{"compound": "ordered Mg0.75Cd0.25O", "space_group": "Pm-3m, #221", "method": "revTPSS", "mean atomic volume [Å³ per atom]": 10.8}
{"compound": "ordered Si0.625Ge0.375", "space_group": "P-43m, #215", "method": "DFT (PBE)", "mean atomic volume [Å³ per atom]": 21.5}
{"compound": "Co5ZnO8", "space_group": "F-43m", "method": "MACE-MPA-0 (machine-learned potential)", "mean atomic volume [Å³ per atom]": 10.0}
{"compound": "BaSrHf2O6", "space_group": "Cmcm", "method": "DFT (PBE)", "mean atomic volume [Å³ per atom]": 14.3}
{"compound": "alpha-cristobalite germanium(IV) oxide", "space_group": "P41212, #92", "method": "DFT (PBEsol)", "mean atomic volume [Å³ per atom]": 14.7, "observed": "GeO2 (P42/mnm): volume = 9.22 Å³/atom (diffraction)"}
{"compound": "bcc elemental potassium", "method": "DFT (PBEsol)", "mean atomic volume [Å³ per atom]": 70.8, "observed": "volume = 72.23 Å³/atom (78 K, diffraction)"}
{"compound": "Al3N2As", "space_group": "Imm2, #44", "method": "MACE-MPA-0 (machine-learned potential)", "mean atomic volume [Å³ per atom]": 13.7}
{"compound": "ZnCdP2O7", "space_group": "C2", "method": "DFT (PBE)", "mean atomic volume [Å³ per atom]": 11.9}
{"compound": "Mo4ReS10", "space_group": "Cm, #8", "method": "PBE+D3(BJ)", "mean atomic volume [Å³ per atom]": 17.0}
{"compound": "popovite (Cu5As2O10)", "method": "DFT (r2SCAN)", "remark": "doubtful", "mean atomic volume [Å³ per atom]": 11.5}
{"compound": "D022 VPt3", "space_group": "I4/mmm, #139", "method": "DFT (PBE)", "mean atomic volume [Å³ per atom]": 15.0, "observed": "volume = 14.58 Å³/atom (diffraction)"}
{"compound": "iron palladium", "space_group": "R-3m, #166", "method": "DFT (PBE)", "mean atomic volume [Å³ per atom]": 13.9}
{"compound": "In", "space_group": "I4/mmm", "method": "DFT (LDA)", "mean atomic volume [Å³ per atom]": 24.7, "observed": "volume = 25.49 Å³/atom (diffraction)"}
{"compound": "bcc elemental barium", "method": "DFT (LDA)", "mean atomic volume [Å³ per atom]": 54.3, "observed": "volume = 63.44 Å³/atom (300 K, diffraction)"}
{"compound": "CoNiAl2", "space_group": "P4/mmm, #123", "method": "MEAM (force field)", "remark": "doubtful: it relaxed to a cell whose proportions differ from the given one's by over 8%", "mean atomic volume [Å³ per atom]": 11.8}
{"compound": "Al4SbAs3", "space_group": "P-43m", "method": "DFT (r2SCAN)", "mean atomic volume [Å³ per atom]": 24.4}
{"compound": "CoNiGe2Si2", "space_group": "R-3m", "method": "DFT (PBEsol)", "mean atomic volume [Å³ per atom]": 13.7}
{"compound": "InGa2B2P5", "space_group": "I-4m2, #119", "method": "MACE-MPA-0 (machine-learned potential)", "mean atomic volume [Å³ per atom]": 17.6}
{"compound": "ferroelectric LiTaO3", "space_group": "R3c", "method": "MACE-MPA-0 (machine-learned potential)", "mean atomic volume [Å³ per atom]": 10.9, "observed": "volume = 10.56 Å³/atom (diffraction)"}
{"compound": "IrGa3", "space_group": "P42/mnm, #136", "method": "revPBE", "mean atomic volume [Å³ per atom]": 18.7}
{"compound": "rock-salt sodium bromide", "space_group": "Fm-3m, #225", "method": "PET-OMAD-S+D3(BJ) (machine-learned potential)", "mean atomic volume [Å³ per atom]": 24.5, "observed": "volume = 26.65 Å³/atom (305 K, diffraction)"}
{"compound": "RuIrGe2", "space_group": "Pmn21, #31", "method": "PET-MAD-S 1.6 (machine-learned potential)", "mean atomic volume [Å³ per atom]": 14.9}
{"compound": "ordered Sn0.75Si0.25O2", "space_group": "C2/m, #12", "method": "DFT (PBEsol)", "mean atomic volume [Å³ per atom]": 11.0}
{"compound": "SnZr3O4F6", "space_group": "Fm-3m", "method": "DFT (PBEsol)", "mean atomic volume [Å³ per atom]": 11.5}